Simulation summary

Experiment gives Tl2TeBr6 (P4/mnc) an optical gap of 2.06 eV (optical). Calculations on Tl2TeBr6 (space group P4/mnc) (on the r2SCAN+rVV10 structure) with r²SCAN0 yield a theoretical bandgap energy of 3.40 eV.